C3H2F6O4S2 [P21], at 2 GPa
functional: HSE06+D3
theoretical electronic band gap: 7.19 eV

FeMg6Ge2 [P-62m], -4.5% biaxial strain in the (11-20) plane, other dimensions held
functional: HSE
density of electronic states g(E) within roughly 0.2 eV on either side of the Fermi level: 0.252 states/eV per atom
spin polarization near E_F: -21.12 %
maximum spin magnetic moment on a single atom: 3.013 Bohr magnetons

Sr10N4SeS3 [P1]
functional: r²SCAN
direction-averaged hole mass m_h (harmonic mean): 2.139 mₑ

tetragonal BaAg2As2 [I4/mmm], +1.6% uniaxial strain along [001]
functional: GGA-PBEsol
cell volume per atom: 22.7 Å³/atom
observed: unstrained BaAg2As2 (I4/mmm): volume = 23.02 Å³/atom (295 K, diffraction)

Na4GaBr5 [C2/m]
functional: HSE
volumetric mass density: 3.329 g/cm³
mean distance to the closest neighbouring atom: 3.003 angstrom
cell length a: 14.27 angstrom
unit-cell parameter b: 4.279 angstrom
unit cell dimension c: 10.55 angstrom
∠(a, c) of the conventional cell: 119.6 °

monoclinic V4Mn5O12 [C2/c]
functional: r2SCAN+rVV10
magnetic moment per atom: 1.48 μ_B/atom

trigonal SnGeTe3 [P-31m]
functional: rMS-RPBEl
density of electronic states g(E) within roughly 0.2 eV on either side of the Fermi level: 0.378 states/eV per atom

CsCl3 [R-3m]
functional: r²SCAN
theoretical electronic band gap: 2.89 eV

orthorhombic uranium digermanide (UGe2) [Cmmm], +4.5% biaxial strain in the (100) plane, other dimensions held
functional: r²SCAN
magnetic moment per atom: 0.78 μ_B/atom
observed: unstrained UGe2 (Cmmm): saturation moment per atom = 0.47 μB (single crystal, 2 K, SQUID magnetometry)

monoclinic ScHfAu4 [C2/m], +4.5% shear strain between [001] and [010]
functional: PET-OMat-S (machine-learned potential)
ΔE vs. the undeformed cell: 10.50 meV per atom
shear stress component: 4.011 GPa

triclinic CuAs2O6 [P-1]
functional: GGA-PBEsol
volumetric mass density: 3.899 g/cm³
mean distance to the closest neighbouring atom: 1.757 angstrom
cell length a: 4.861 angstrom
unit-cell parameter b: 5.139 angstrom
unit cell dimension c: 5.395 angstrom
mean As-site bond distance (CN = 5): 1.826 angstrom

rhombohedral Cd2Hg3Te5 [R3m]
functional: r²SCAN
ΔH_f: -0.34 eV atom⁻¹

RuGa2 [Fddd], +1% biaxial strain in the (001) plane, other dimensions held
functional: GGA-PBEsol
ΔE vs. the undeformed cell: 2.809 meV per atom
mean in-plane stress (negative in compression): 3.652 GPa

orthorhombic Cs2Ag2HfS4 [C222]
functional: evGW@r2SCAN
theoretical electronic band gap: 3.68 eV

cubic Cs2KVBr6 [Fm-3m], spins ferromagnetic
functional: PBEsol+SOC
maximum spin magnetic moment on a single atom: 1.890 Bohr magnetons
largest single-atom μ_orb (magnitude): 0.131 Bohr magnetons

orthorhombic tribromofluoromethane (CBr3F) [Pnma], at 6 GPa
functional: r2SCAN+D3(BJ)
remark: doubtful
electron band mass: 2.80 mₑ

trigonal V2Sn2S7Se [P3m1], at 1 GPa
functional: HSE
remark: doubtful: the average over energy may be far from the value at the Fermi level itself, and can even change the other way
density of electronic states g(E) within roughly 0.4 eV on either side of the Fermi level: 0.071 states/eV per atom

hexagonal V4InAlC2 [P-6m2], at 3 GPa
functional: r²SCAN
cell volume per atom: 12.4 Å³/atom

Hf2V6SiGe3 [C2]
functional: GGA-PBEsol
cell volume per atom: 14.9 Å³/atom

orthorhombic NaAg3HfS4 [Ima2]
functional: GGA-PBEsol
direction-averaged hole mass m_h (harmonic mean): 1.419 mₑ
relative energy vs. P-43m ordering: 90.31 meV per atom

orthorhombic Co3Se2 [Cmcm]
functional: GGA-PBEsol
density of electronic states g(E) within roughly 0.2 eV on either side of the Fermi level: 0.870 states/eV per atom
spin polarization near E_F: 1.19 %
maximum spin magnetic moment on a single atom: 0.324 Bohr magnetons

rhombohedral As2S2Se [R-3m]
functional: r2SCAN+D3(BJ)
second-order elastic constant C13: 18.01 GPa
second-order elastic constant C33: 41.65 GPa
second-order elastic constant C44: 18.92 GPa
VRH Poisson's ratio: 0.234

orthorhombic TaTi3C2Ge2 [Pmm2], -1.6% uniaxial strain along [001]
functional: r²SCAN
theoretical electronic band gap: 0.00 eV

Mg3S2Se [P63mc]
functional: r²SCAN
cell volume per atom: 23.7 Å³/atom